First-principles data

With r2SCAN, we obtain for La3Pd4Ge2Si2 (space group Immm) an imaginary dielectric function ε2 (interband only) at 3 eV of 10 and an imaginary dielectric function ε2 (interband only) at 5 eV of 7.7.
In experiments on AlOCl (Pmmn), the volume is 16.71 Å³/atom (diffraction). Calculations on AlOCl (space group Pca2_1) with r²SCAN+rVV10 yield a V/N of 18 Å^3/atom.